Computed values

[GGA-PBEsol] Zn4SSe2Te [P3m1, #156]: elastic modulus C13 = 36.22 GPa, elastic modulus C33 = 122.0 GPa, elastic modulus C44 = 22.62 GPa, Poisson's ratio (Voigt–Reuss–Hill average) = 0.307, longitudinal sound speed in the polycrystalline material = 4.342 km s⁻¹, aggregate shear-wave velocity VS = 2.292 km s⁻¹
[BEEF-vdW] strontium carbonate [R3m, #160]: elastic modulus C13 = 24.33 GPa, elastic modulus C33 = 49.17 GPa, elastic modulus C44 = 19.34 GPa, Poisson's ratio (Voigt–Reuss–Hill average) = 0.257, longitudinal sound speed in the polycrystalline material = 4.845 km s⁻¹, aggregate shear-wave velocity VS = 2.772 km s⁻¹; vs experimental value: SrCO3 (Pnma): longitudinal speed of sound 5.3 km/s (isotropic average from Brillouin elastic constants), transverse speed of sound 2.8 km/s (isotropic average from Brillouin elastic constants)
[HISS] YScIn2N4 [P4mm]: elastic modulus C13 = 143.4 GPa, elastic modulus C33 = 346.2 GPa, elastic modulus C44 = 152.3 GPa, Poisson's ratio (Voigt–Reuss–Hill average) = 0.236, longitudinal sound speed in the polycrystalline material = 7.323 km s⁻¹, aggregate shear-wave velocity VS = 4.304 km s⁻¹
[GGA-PBEsol] Fe4Cu5 [I4/mmm, #139]: elastic modulus C13 = 170.2 GPa, elastic modulus C33 = 186.1 GPa, elastic modulus C44 = 107.9 GPa, maximum local spin moment = 2.464 Bohr magnetons, Poisson's ratio (Voigt–Reuss–Hill average) = 0.375, longitudinal sound speed in the polycrystalline material = 5.202 km s⁻¹
[BEEF-vdW] Sr2SbCl [R-3m]: elastic modulus C13 = 13.81 GPa, elastic modulus C33 = 25.49 GPa, elastic modulus C44 = 12.15 GPa, Poisson's ratio (Voigt–Reuss–Hill average) = 0.277, longitudinal sound speed in the polycrystalline material = 3.127 km s⁻¹, aggregate shear-wave velocity VS = 1.736 km s⁻¹
[GGA-PBEsol] NbPt2 [I4/mmm, #139]: elastic modulus C13 = 177.2 GPa, elastic modulus C33 = 489.1 GPa, elastic modulus C44 = 97.62 GPa, Poisson's ratio (Voigt–Reuss–Hill average) = 0.377
[GGA-PBEsol] InGa5P6 [P3m1, #156]: elastic modulus C13 = 36.52 GPa, elastic modulus C33 = 179.4 GPa, elastic modulus C44 = 38.19 GPa, Poisson's ratio (Voigt–Reuss–Hill average) = 0.254, hardness (Vickers, empirical estimate) = 7.127 GPa, longitudinal sound speed in the polycrystalline material = 5.779 km s⁻¹
[GGA-PBEsol] Sr2Ca2Bi2S [I4/mmm, #139]: elastic modulus C13 = 13.43 GPa, elastic modulus C33 = 85.49 GPa, elastic modulus C44 = 18.11 GPa, Poisson's ratio (Voigt–Reuss–Hill average) = 0.228, longitudinal sound speed in the polycrystalline material = 3.749 km s⁻¹, aggregate shear-wave velocity VS = 2.225 km s⁻¹
[HSE] LuNbN2 [P6_3/mmc, #194]: elastic modulus C13 = 127.1 GPa, elastic modulus C33 = 569.5 GPa, elastic modulus C44 = 196.1 GPa, Poisson's ratio (Voigt–Reuss–Hill average) = 0.207, longitudinal sound speed in the polycrystalline material = 7.044 km s⁻¹, aggregate shear-wave velocity VS = 4.283 km s⁻¹
[HSE] Zr2CO [P4/mmm, #123]: elastic modulus C13 = 89.38 GPa, elastic modulus C33 = 559.2 GPa, elastic modulus C44 = 118.1 GPa, Poisson's ratio (Voigt–Reuss–Hill average) = 0.242, longitudinal sound speed in the polycrystalline material = 7.858 km s⁻¹, aggregate shear-wave velocity VS = 4.584 km s⁻¹
[GGA-PBEsol] Zn4SSeTe2 [P3m1]: elastic modulus C13 = 34.81 GPa, elastic modulus C33 = 111.1 GPa, elastic modulus C44 = 22.18 GPa, Poisson's ratio (Voigt–Reuss–Hill average) = 0.304, longitudinal sound speed in the polycrystalline material = 4.162 km s⁻¹, aggregate shear-wave velocity VS = 2.210 km s⁻¹
[GGA-PBEsol] ZrPt2Cu [I4/mmm]: elastic modulus C13 = 174.0 GPa, elastic modulus C33 = 320.8 GPa, elastic modulus C44 = 97.89 GPa, orientationally averaged unscreened plasma frequency = 4.842 eV, unscreened plasma energy in the basal plane = 4.372 eV, intraband plasma frequency ωp (E ∥ c) = 5.667 eV
[GGA-PBEsol] Ru2AlCu [R-3m]: elastic modulus C13 = 140.5 GPa, elastic modulus C33 = 395.4 GPa, elastic modulus C44 = 76.67 GPa, Poisson's ratio (Voigt–Reuss–Hill average) = 0.347, longitudinal sound speed in the polycrystalline material = 5.936 km s⁻¹, aggregate shear-wave velocity VS = 2.872 km s⁻¹
[GGA-PBEsol] Ga7P5As2 [R3m, #160]: elastic modulus C13 = 37.66 GPa, elastic modulus C33 = 165.4 GPa, elastic modulus C44 = 44.27 GPa, Poisson's ratio (Voigt–Reuss–Hill average) = 0.242, hardness (Vickers, empirical estimate) = 7.550 GPa, longitudinal sound speed in the polycrystalline material = 5.699 km s⁻¹
[GGA-PBEsol] RbNaSe [P4/nmm, #129]: elastic modulus C13 = 15.99 GPa, elastic modulus C33 = 32.43 GPa, elastic modulus C44 = 10.11 GPa, Poisson's ratio (Voigt–Reuss–Hill average) = 0.274, longitudinal sound speed in the polycrystalline material = 3.244 km s⁻¹, aggregate shear-wave velocity VS = 1.811 km s⁻¹
[GGA-PBEsol] Sc2InAlN4 [R-3m, #166]: elastic modulus C13 = 102.9 GPa, elastic modulus C33 = 422.8 GPa, elastic modulus C44 = 107.1 GPa, Poisson's ratio (Voigt–Reuss–Hill average) = 0.257, longitudinal sound speed in the polycrystalline material = 8.280 km s⁻¹, aggregate shear-wave velocity VS = 4.736 km s⁻¹